## graphite (carbon) (space group P6₃/mmc, hexagonal), +2% biaxial strain in the (0001) plane
rVV10 results
length of lattice vector a: 2.520 Å
mass density: 2.146 g/cm3
⟨d_NN⟩: 1.455 Å
minimum first-shell coordination distance d_min of C: 1.455 Å
maximum first-shell bond length around carbon: 1.455 Å
perpendicular strain ε_⊥ along the (0001) normal: 0.440 %
expt.: unstrained C (hexagonal diamond (lonsdaleite, 2H), P63/mmc): density = 3.52 g/cm³ (theoretical density from lattice constants); unstrained C (hexagonal graphite, P63/mmc): a = 2.463, c = 6.712 Å (x-ray diffraction)

## BiAlO3 (space group R3m), at 5 GPa
DFT-PBEsol results
length of lattice vector a: 5.301 Å
lattice parameter c: 6.608 Å
mass density: 8.798 g/cm3
⟨d_NN⟩: 1.937 Å
minimum first-shell coordination distance d_min of Bi: 2.290 Å
maximum first-shell bond length around bismuth: 2.290 Å
expt.: BiAlO3 (perovskite, R3c) at ambient pressure: density = 8.201 g/cm³ (from unit-cell volume)